DFT results

## kesterite copper zinc germanium sulfide, -3% [110] uniaxial strain, lateral dimensions fixed
r2SCAN results
threshold energy for strong absorption (10 per micrometer): 1.923 eV
reflectance at 589 nm: 30.59 %
refractive index at a wavelength of 589 nm: 3.239
extinction coefficient at 589 nm: 0.835
refractive index at a wavelength of 193 nm: 2.724
extinction coefficient at 193 nm: 1.389
measured: unstrained Cu2ZnGeS4 (I-4): refractive index = 2.65 (at 886 nm, variable-angle spectroscopic ellipsometry)

## Ga2Al3P5 [Cm], -0.75% uniaxial strain along [100]
HSE06 results
threshold energy for strong absorption (10 per micrometer): 3.862 eV
reflectance at 589 nm: 24.95 %
refractive index at a wavelength of 589 nm: 2.996
extinction coefficient at 589 nm: 0.000
refractive index at a wavelength of 193 nm: 2.270
extinction coefficient at 193 nm: 3.078

## As2O8PbTi [P-3, #147], at the lattice parameters of BaTiAs2O8
PBEsol results
threshold energy for strong absorption (10 per micrometer): 3.129 eV
reflectance at 589 nm: 16.76 %
refractive index at a wavelength of 589 nm: 2.386
extinction coefficient at 589 nm: 0.000
refractive index at a wavelength of 193 nm: 1.664
extinction coefficient at 193 nm: 1.368

## Ca2Si3O8 [C2/m], -1% biaxial strain in the (001) plane
r2SCAN results
threshold energy for strong absorption (10 per micrometer): 6.875 eV
reflectance at 589 nm: 7.695 %
refractive index at a wavelength of 589 nm: 1.768
extinction coefficient at 589 nm: 0.000
refractive index at a wavelength of 193 nm: 2.049
extinction coefficient at 193 nm: 0.086